AlCoTi2 (space group I4/mmm, No. 139), neutral Ti-on-Co antisite, 32-atom cell
functional: DFT-r2SCAN
remark: doubtful
largest spin moment on one atom: 1.231 μB

AlIrO4 (space group I41md, No. 109)
functional: TM
remark: doubtful: it includes the strain energy of another functional's geometry
formation energy: -1.76 eV per atom

Ag5In (space group R3m, No. 160), Sn on the In site, 1 in 4
functional: r2SCAN+rVV10
substitution energy: 0.36 eV

AlB2-type B2Mg(10-11) surface (space group P6/mmm, No. 191), 12.7 Å film
functional: optB86b-vdW
theoretical band gap: 0.00 eV
expt.: bulk B2Mg (P6/mmm): band gap 0 eV (a metal, no gap)

Ag2Al7Ca2La (space group R-3m, No. 166)
functional: DFT-HSE06
density of states within about 0.4 eV of the Fermi level: 0.310 states/eV per atom

orthorhombic LaScO3 (space group Pnma), Cd substituting for Sc, 1 in 8
functional: DFT-PBEsol
substitution energy: 8.22 eV

Ag3As2Ca3Sb (space group P31m, No. 157), neutral Ca vacancy, 27-atom cell, from the pure elements
functional: DFT (LDA)
remark: doubtful: it includes the strain energy of another functional's geometry
formation energy: 3.67 eV

CrPPd, thin film exposing the (10-10) face, about 11 Å thick
functional: DFT-r2SCAN
magnetic moment: 1.10 μB per atom

MgZn2Te3 (space group I-4m2), (100) surface, 8.7 Å film
functional: DFT-PBEsol
ionization energy: 5.40 eV

AgCeCuK2S4 (space group Cm, No. 8)
functional: PET-OMat-S (machine-learned potential)
volume: 24.3 Å³ per atom

Mo5Ta3(100) surface (space group I4/mmm, No. 139), 11.2 Å film
functional: DFT-r2SCAN
surface energy: 2.98 J/m²

CdSe3TeZn3 (space group R3m, No. 160), neutral Zn-on-Te antisite, 32-atom cell, from the pure elements
functional: DFT-PBEsol
formation energy: 3.63 eV

CoSiTi (space group P21/m, No. 11)
functional: PET-OMat-S (machine-learned potential)
bulk modulus: 175 GPa

Cl6CsMnV (space group P312, No. 149)
functional: DFT-PBEsol
density of states within about 0.2 eV of the Fermi level: 0.772 states/eV per atom
spin polarisation near the Fermi level: 100 %
shear modulus (Hill average): 7.89 GPa
Young's modulus (Hill average): 20.81 GPa
elastic constant C11: 36.50 GPa
elastic constant C12: 15.18 GPa

Pt2Se3TaTe3(010) surface (space group Cm, No. 8), 5.8 Å film
functional: DFT-HSE06
density of states within about 0.2 eV of the Fermi level: 0.229 states/eV per atom

Ni5Rh4(100) surface (space group I4/mmm, No. 139), 3.9 Å film
functional: DFT-PBEsol
work function: 4.54 eV

Ba2CaO6W(110) surface (space group Fm-3m, No. 225), 8.9 Å film
functional: DFT-r2SCAN
electron affinity: 2.61 eV

CsRb2S2Se2Ta (space group Fmm2, No. 42)
functional: DFT-PBEsol
electron effective mass: 1.07 electron masses

Sr3NbTi2O9 (space group P-3m1), S substituting for O (next to 2 Ti), 1 in 27
functional: DFT-PBEsol
substitution energy: 3.77 eV

In3PdRh2Y3(10-10) surface (space group P-62m, No. 189), 19.4 Å film
functional: WC
theoretical band gap: 0.00 eV

SnPt3Se8 (space group C2/m), neutral Se vacancy (site 3 of 4), 24-atom cell, from the pure elements
functional: r2SCAN+rVV10
formation energy: 2.27 eV

ZrMo2Ga4 (space group I4/mmm)
functional: DFT-PBEsol
volume: 15.8 Å³ per atom

ZrTa3Ga2 (space group Fmm2), Hf substituting for Ta (next to 4 Ga, 8 Ta and 3 Zr), 1 in 18
functional: DFT-PBEsol
substitution energy: -0.46 eV

Al2CuNb (space group P4/mmm, No. 123), Pd on the Cu site, 1 in 8
functional: DFT-r2SCAN
lattice constant a: 3.983 Å
lattice constant c: 3.749 Å
mean distance from the doped site to its 12 nearest neighbours: 2.773 Å
change in volume per atom: 0.745 %